Simulation summary

compound & space group & system & experimental value & method & remark & result \\
\hline
LiSrIn₄ & Cmcm & (150) surface plane & - & r²SCAN & - & surface energy 0.56 J/m2 \\
TiPo & P63/mmc & - & - & r²SCAN & - & largest atomic moment 1.55 μB; magnetisation 0.00 T; size of the spin polarisation at Fermi level 0.00 % \\
AgPtAsS2 & Cmc21 & - & - & r²SCAN+rVV10 & - & volume 19.1 Å³/atom \\
ZnGa₂GeN₄ & Pmn2₁ & - & ZnGa2GeN4 (alloy, P63mc): band gap = 3.02 eV & DD-r²SCANH with spin-orbit coupling & - & calculated band gap 3.64 eV \\
Gd2CuO4 & I4/mmm & - & - & r²SCAN+U & - & bulk modulus 157 GPa \\
Pd3Pb2P & Cmc21 & - & - & the bands' velocities (r²SCAN, with PBEsol's spin-orbit correction) & - & plasma energy in r2SCAN, with any correction for spin-orbit coupling 3.28 eV \\
BiScCr₂O₈ & F222 & - & - & r²SCAN+U with the gap of HSE06, with independent particles & - & film's extinction coefficient k at 365 nm 0.24; film's refractive index n at 365 nm 2.50 \\
BeSnP2 & I-42d & temperature: 300, bands: hse06, carriers: holes, doping: 19 & - & AMSET (r²SCAN's bands fitted to HSE06's, with spin-orbit coupling) & - & mobility of holes at 300 K by AMSET 307 cm²/(V s); mobility of holes at 300 K by AMSET along the second-best axis 315 cm²/(V s); share of polar phonons in the pure crystal's scattering of holes at 300 K 91 %; rate at which polar phonons scatter holes in the pure crystal at 300 K 13.0 per ps; mobility with 10¹⁹ holes per cm³ at 300 K by AMSET 144 cm²/(V s); conductivity with 10¹⁹ holes per cm³ at 300 K by AMSET 231 S/cm \\
MgAlON & Pca2₁ & - & - & Boltzmann equation in r²SCAN & - & share of the lattice thermal conductivity that is tunnelling between modes at 300 K by the Boltzmann equation in r2SCAN 0.63 %; ratio of the best direction's lattice thermal conductivity to the worst's at 300 K by the Boltzmann equation in r2SCAN 1.33; lattice thermal conductivity in its worst direction at 300 K by the Boltzmann equation in r2SCAN 57.76 W/(m K); mean width of the phonons, as a share of their frequency, in r2SCAN at 300 K 0.3 %; mean lattice thermal conductivity at 300 K by the Boltzmann equation in r2SCAN 69.05 W/(m K) \\
Mg₂HgZn₂Se₅ & I-4m2 & - & - & r²SCAN+rVV10 & - & calculated least direct gap 1.39 eV \\
HgSiN₂ & Pna2₁ & (110) surface plane & - & r²SCAN & may be polar & surface energy 1.38 J/m2 \\
Ti₄ON₃ & Pm-3m & - & - & r²SCAN & - & resistivity at 300 K of a square wire 8 nm wide in r2SCAN, with any correction for spin-orbit coupling 32.2 μΩ cm; Drude lifetime of the electrons at 300 K in r2SCAN, with any correction for spin-orbit coupling 3.1 fs; phonon-limited resistivity at 77 K by Ziman's formula in r2SCAN, with any correction for spin-orbit coupling 3.14 μΩ cm; plasma energy in r2SCAN, with any correction for spin-orbit coupling 7.65 eV; rise of the phonon-limited resistivity with temperature at 300 K in r2SCAN, with any correction for spin-orbit coupling 0.395 % per K; ratio of the highest to the lowest resistivity by direction in r2SCAN, with any correction for spin-orbit coupling 1.00 \\
Fe₃CoGa & Cm & - & - & r²SCAN & - & net moment 1.91 μB/atom \\
MgTaN₂ & I4₁/amd & - & - & r²SCAN & - & highest vibration at Γ, without the longitudinal shift 592 cm⁻¹; lowest optical vibration 98 cm⁻¹; root-mean-square frequency of the vibrations 422 cm⁻¹ \\
W₃Mn₂₀C₆ & R-3m & - & - & r²SCAN & the magnetic order is undecided & net moment 0.00 μB/atom \\
MgTi₃N₄ & Cmmm & - & - & r²SCAN & - & volume 9.6 Å³/atom \\
MgSb2O6 & P42/mnm & - & volume = 10.97 Å³/atom (diffraction) & r²SCANh & - & volume 11.1 Å³/atom \\
TiS2 & Pnma & - & - & a fit to the RPA's screening (on r²SCAN's bands) & - & inverse range of the screening 1.40 Å⁻¹ \\
magnesium sulfate & Cmcm & - & - & r²SCAN's harmonic phonons, and in part a learned potential's expansion of a structure that it relaxed and DFT didn't & - & zero-point shift of the gap, with r2SCAN's phonons -846 meV; shift of the gap at 300 K from the static crystal's, with r2SCAN's phonons -1024 meV; change of the gap with temperature near 300 K, with r2SCAN's phonons -1.146 meV/K \\
Ca₆TiO₈ & Fm-3m & - & - & r²SCAN & - & share of the positive part of the expansion at 300 K that modes with a negative Grüneisen parameter cancel, by r2SCAN 0.00 %; mean linear thermal expansion at 300 K in the full quasi-harmonic approximation by r2SCAN 11.6 10⁻⁶/K \\
Ca₂MnAs₂ & Ibam & - & - & r²SCAN+rVV10 & - & largest atomic moment 3.85 μB; magnetisation 0.00 T; lead of parallel spins over the best other order -290 meV per magnetic atom \\
Hg₅O₄Br₂ & Ibam & (130) surface plane & - & r²SCAN & - & surface energy 0.31 J/m2 \\
LiSiBO₄ & I-4 & (112) surface plane & - & r²SCAN+rVV10 & - & surface energy 1.45 J/m2 \\
Fe₃Co₄Ga & P-4m2 & - & - & r²SCAN & - & bulk modulus 181 GPa \\